DFT results

cubic SnS2 (Fd-3m, No. 227) by vdW-DF-cx (remark: doubtful: it includes the strain energy of another functional's geometry) => formation energy from the elements -0.54 eV/atom; vs experiment: SnS2 (P-3m1): formation enthalpy = -154 kJ/mol (298 K)
RuCoGaGe (F-43m) by r²SCAN => formation energy from the elements -0.14 eV/atom
orthorhombic La3AlGa3 (Imm2, No. 44) by r²SCAN => formation energy from the elements -0.69 eV/atom
orthorhombic K2CuNbSe4 (Fddd, No. 70) by BEEF-vdW (remark: doubtful: it includes the strain energy of another functional's geometry) => formation energy from the elements -0.97 eV/atom
monoclinic AcCN2F (P2_1/m, No. 11) by HSE => formation energy from the elements -1.80 eV/atom
monoclinic Al6PAs5 (C2, No. 5) by r²SCAN => formation energy from the elements -0.65 eV/atom
Hf2ZrTiSe8 (P2) by r2SCAN+D3(BJ) => formation energy from the elements -1.49 eV/atom
triclinic HfTiTa2Pt2S12 (P1, No. 1) by PET-OMat-S (machine-learned potential) (remark: doubtful: it includes the strain energy of another functional's geometry) => formation energy from the elements -0.88 eV/atom
rhombohedral Ta2CrFe3 (R-3m, No. 166) by mBEEF (remark: doubtful: it includes the strain energy of another functional's geometry) => formation energy from the elements -0.03 eV/atom
trigonal RbCdBiBr6 (P312, No. 149) by GGA-PBEsol => formation energy from the elements -1.17 eV/atom
monoclinic HfZrTiTeSe5 (Cm, No. 8) by optPBE-vdW (remark: doubtful: it includes the strain energy of another functional's geometry) => formation energy from the elements -1.20 eV/atom
tetragonal Ca2PdIn8 (P4/mmm, No. 123) by OFR2 (remark: doubtful: it includes the strain energy of another functional's geometry) => formation energy from the elements -0.41 eV/atom
monoclinic CuAsF5 (C2/c, No. 15) by rVV10 (remark: not the ground state) => formation energy from the elements -1.92 eV/atom
monoclinic La2Co2Pb3GeSi2 (C2, No. 5) by MACE-MPA-0 (machine-learned potential) => formation energy from the elements -0.28 eV/atom
monoclinic Li8Ba2Bi3Sb (Pm, No. 6) by PET-OMAD-S+D3(BJ) (machine-learned potential) => formation energy from the elements -0.76 eV/atom
triclinic MgGaAlSe3Te (P1, No. 1) by HSE => formation energy from the elements -0.93 eV/atom
rhombohedral CoPdNi3 (R3m, No. 160) by GGA-PBEsol => formation energy from the elements 0.07 eV/atom
Na2MnH6 (Fm-3m) by r²SCAN => formation energy from the elements -0.17 eV/atom
cubic Sn7C (P-43m, No. 215) by GGA-PBEsol => formation energy from the elements 0.39 eV/atom
rhombohedral RhNiSi4 (R-3m, No. 166) by OFR2 (remark: doubtful: it includes the strain energy of another functional's geometry) => formation energy from the elements -0.42 eV/atom
tetragonal BaAgSeF (P4/nmm, No. 129) by optPBE-vdW (remark: doubtful: it includes the strain energy of another functional's geometry) => formation energy from the elements -2.17 eV/atom
Ni7LiCu4 (Pmm2) by GGA-PBEsol => formation energy from the elements 0.01 eV/atom
TaW4S8Se2 (Cm), sheet, 1 layer by r2SCAN+D3(BJ) => formation energy from the elements -0.89 eV/atom
monoclinic Ta11TiSn2Pb2 (C2, No. 5) by SevenNet-0 (machine-learned potential) => formation energy from the elements 0.05 eV/atom
Sc3Zr (Pmmn) by r²SCAN => formation energy from the elements 0.00 eV/atom
orthorhombic RbAgZnS2 (Cmme, No. 67) by AM05 (remark: doubtful: it includes the strain energy of another functional's geometry) => formation energy from the elements -0.69 eV/atom
tetragonal NaZnHgGaO4 (I-4, No. 82) by LDA => formation energy from the elements -1.56 eV/atom
hexagonal Mg2Ge (P-62m, No. 189) by r²SCAN => formation energy from the elements -0.25 eV/atom; vs experiment: Mg2Ge (Fm-3m): formation enthalpy = -120 kJ/mol (most negative of the published measurements)
Al3GaSi2O10 (Cm) by GGA-PBEsol => formation energy from the elements -2.74 eV/atom
CaTi2In2Ga2 (Imm2) by r²SCAN => formation energy from the elements -0.38 eV/atom
monoclinic Cu2CdSiTe3S (Pc, No. 7) by SevenNet-l3i5+D3(BJ) (machine-learned potential) => formation energy from the elements -0.20 eV/atom
monoclinic Co2Pt2Ni5 (C2/m, No. 12) by GGA-PBEsol => formation energy from the elements -0.04 eV/atom